compound & symmetry & system & functional & result & experimental value \\
\hline
Al$_{2}$CoIr$_{2}$NiZr$_{2}$ & P$\bar{4}$m2 & - & r2SCAN meta-GGA & cell parameter a 4.406 Å; c 6.233 Å & - \\
CoO$_{2}$Pt & R$\bar{3}$m & Se$_{Co}$, 1 of 7 replaced & r2SCAN meta-GGA & cell parameter a 2.864 Å; c 18.01 Å; average of the 6 shortest interatomic distances from the doping site 2.023 Å; relative change in volume per atom 3.856 % & - \\
UPO4Cl & Cmcm & - & DFT (PBEsol) & cell parameter a 5.212 Å; lattice parameter b 11.70 Å; c 6.970 Å & a = 5.229, b = 11.709, c = 6.999 Å (single crystal, crystal structure determination, on the paper's own axes) \\
CaIr2B2 & - & (010) film, about 9 Å thick & DFT (PBEsol) & cell parameter a 5.912 Å; lattice parameter b 6.090 Å; mean distance to the closest neighbouring atom 2.197 Å; thickness between the outermost atoms 7.695 Å & - \\